Calculated properties

compound  space group  system  measured  method  calculated bandgap energy [eV]
monoclinic NbTaO5  #11  at 16 GPa  -  GLLB-SC  4.51
trigonal Zn2SeTe  #156  -  ZnSe0.5Te0.5 (alloy, F-43m): band gap 2.12 eV  DFT (LDA)  0.48
In3BP4  P-43m  -  -  PBEsol+D3(BJ)  0.51
cubic WGeO4  #216  at 1.5 GPa  -  DFT-HSE06  3.68
A15-type V3Ge  -  -4.5% biaxial strain in the (001) plane  unstrained V3Ge (Pm-3n): band gap 0 eV (a metal, no gap)  rev-vdW-DF2  0.00
rhombohedral CuScF4  #166  -  -  PW91  0.73
Al4PAs3  Pmm2  +2.25% biaxial strain in the (001) plane, other dimensions held  -  DFT-PBEsol  1.28
Sn3GeO8  C2/m  -  -  DFT-r2SCAN  1.57
trigonal AlGa5N6  #156  -2.4% biaxial strain in the (0001) plane  -  HSE06@PBE  3.58
AgAuSc2O4  P-6m2  -  -  DFT-HSE06  2.72
SnTiSe4  -  2D sheet, +1% biaxial strain in its plane  -  LDA+SOC  0.00
monoclinic CsH2AsO4  #11  +1% uniaxial strain along [100], other dimensions held  -  HSE06@PBE  5.66
tetragonal ZnFeTe2  #115  -  -  r2SCAN+rVV10  0.00
rhombohedral CuNa3I4  #166  -  -  DFT-PBEsol  1.66
tetragonal WNbO4  #119  +1.6% biaxial strain in the (001) plane  -  DFT-PBE  0.00
trigonal SiGe  #156  -  Si0.5Ge0.5 (alloy, amorphous): optical gap 1.43 eV (film, hydrogenated a-Si,Ge:H, about 50 at.% Ge, magnetron sputtered, Tauc plot)  rSCAN  0.68